Simulation summary

We ran BEEF-vdW on MgCdHg3S5 in R3m and found that its formation energy from the elements is -0.47 eV per atom.
When Pb2Sb2O4BrCl in Amm2 (uniaxial [001] strain of +1.6%) is calculated with HSE06, the theoretical direct band gap is 2.903 eV.
When SrMgAgBi in F-43m is calculated with vdW-DF3-opt1 (remark: doubtful), the mean density of states in a window of roughly ±0.2 eV centred on E_F is 0.128 states/eV per atom.
When Zr2CSb in P63/mmc is calculated with HISS, the theoretical band gap E_g is 0.00 eV.
When HgRhNiIn in F-43m is calculated with MACE-MPA-0 (machine-learned potential), the formation energy from the elements is -0.04 eV per atom.
We ran PBEsol on ZrTiNiSi3 in Amm2 (remark: without LO-TO splitting) and found that its highest-frequency Γ mode without LO–TO splitting is 411 cm-1.
When LaScNi2Sn2 in P-3m1 (at 1 GPa) is calculated with r2SCAN, the theoretical band gap E_g is 0.00 eV.
When GaAl2N3 in Imm2 (+1.5% uniaxial strain along [001]) is calculated with PBEsol, the strain-induced change in total energy is 1.312 meV per atom and the uniaxial stress (tension positive) is 2.707 GPa.
When ZrNbCGe in P-3m1 is calculated with HSE06, the theoretical band gap E_g is 0.00 eV.
We ran PBEsol on Ti2W2Ru in I4/mmm (remark: without LO-TO splitting) and found that its highest-frequency Γ mode without LO–TO splitting is 341 cm-1.
When In3AlPAs3 in R3m (+1.5% uniaxial strain along [1-100]) is calculated with LDA (remark: doubtful: the gap is so narrow that the bands may be crossed or inverted), the theoretical band gap E_g is 0.10 eV.
We ran r2SCAN on AuRh in P-6m2 (on the lattice of IrRh) (remark: without LO-TO splitting) and found that its highest-frequency Γ mode without LO–TO splitting is 273 cm-1.
We ran r2SCAN+D3(BJ) on Sb2S in P4/nmm and found that its density ρ is 5.821 g/cc, its mean distance to the closest neighbouring atom is 2.801 Å, its lattice parameter a is 3.556 Å, its cell length c is 12.44 Å and its average distance from the Sb site to its first coordination shell is 3.387 Å.
We ran HSE06 on Li2HgSiS3Se in Cm and found that its theoretical band gap E_g is 2.61 eV.
When WRu3Ge4 in R3 is calculated with mBEEF, the theoretical band gap E_g is 0.00 eV.
We ran HSE06+BSE on beta-cristobalite silicon(IV) oxide in I-42d (+3.6% shear deformation between [110] and [001]) and found that its E_b^exc of the direct-exciton ground state is 1.335 eV and its refractive index n at 589 nm with electron-hole interaction is 1.546. When unstrained SiO2 (amorphous, fused silica) is measured, the refractive index is 1.459 (fiber). When unstrained SiO2 (α-quartz, P3121) is measured, the exciton binding energy is 0.6 eV (single crystal, approximate, absorption edge minus first exciton peak).
When BaAl2Se2Te2 in Cccm (uniaxial [100] strain of -1%) is calculated with r2SCAN+D4+SOC, the strain-induced change in total energy is 0.657 meV per atom and the uniaxial stress (tension positive) is -0.651 GPa.
When WPt in Pmma is calculated with LDA, the average volume per atom is 14.8 Å^3/atom.
When In2AlGaS4 in I-42m is calculated with r2SCAN, the wavenumber of the lowest-lying optical phonon at the Brillouin zone centre (negative if imaginary) is 52.44 cm-1.
We ran PBEsol on rocksalt stannous telluride (uniaxial [110] strain of +2%) (remark: doubtful: the k-mesh, or the interpolation on it, may be too coarse; without LO-TO splitting) and found that its highest-frequency Γ mode without LO–TO splitting is 32 cm-1. As measured, unstrained SnTe (rock salt, Fm-3m) has a zone-centre TO phonon of 3.2 meV (4 K).
We ran HSE06 on Lu2O2Te in P-3m1 ((10-10) biaxial strain, ε = +1%) and found that its cell length c is 7.157 Å, its density ρ is 9.310 g/cc, its mean distance to the closest neighbouring atom is 2.405 Å, its shortest Lu–neighbor distance in the first coordination shell is 2.230 Å, its largest Lu–ligand distance in the first coordination shell is 2.281 Å and its out-of-plane strain normal to (10-10) is -0.725 %.
We ran DD-PBE0 on Au2Al2SeS3 in Cm (on the lattice of Au2Ga2SeS3) and found that its theoretical band gap E_g is 3.30 eV.
When Be3ZnO4 in I-42m is calculated with B3PW91, the theoretical direct band gap is 6.596 eV.
When Ti6InSn in P-6m2 is calculated with LDA, the formation energy from the elements is -0.29 eV per atom.
We ran LDA on GaS (gallium monosulfide) in R3m ((0001) biaxial strain, ε = +1.5%) and found that its average volume per atom is 21.1 Å^3/atom. Measurements on unstrained GaS (P63/mmc) find a volume of 21.57 Å³/atom (diffraction).
When ZrTa2W3 in P2/m is calculated with MACE-MPA-0 (machine-learned potential), the isotropic shear modulus μ (Hill approximation) is 72.95 GPa, the Hill-averaged Young's modulus is 199.1 GPa, the ν_H is 0.365, the polycrystalline P-wave velocity is 4.652 km s⁻¹, the speed of sound (shear waves, polycrystal) is 2.146 km s⁻¹ and the elastic-constant Debye temperature T_D is 276.9 K.
We ran HSE06 on Pb5Si3 in Cm and found that its average volume per atom is 32.4 Å^3/atom.
When ordered Hf0.5Zr1.5Cu in P4mm (in the HfZr3Au2 lattice) is calculated with HISS, the mean density of states in a window of roughly ±0.2 eV centred on E_F is 0.398 states/eV per atom.
When Cs6B2SO5 in Pm is calculated with r2SCAN, the average distance from O to the nearest atom is 1.378 Å and the average distance from S to the nearest atom is 1.944 Å.
We ran PET-OMat-S (machine-learned potential) on Ru2CuPtO8 in Immm ((100) biaxial strain, ε = -1.5%) and found that its average volume per atom is 10.5 Å^3/atom.
We ran PBEsol on Sc2IrPd in P4/mmm and found that its elastic-constant Debye temperature T_D is 300.8 K.
When MgCu3In2 in P-3m1 is calculated with PBEsol, the wavenumber of the lowest-lying optical phonon at the Brillouin zone centre (negative if imaginary) is 56.54 cm-1.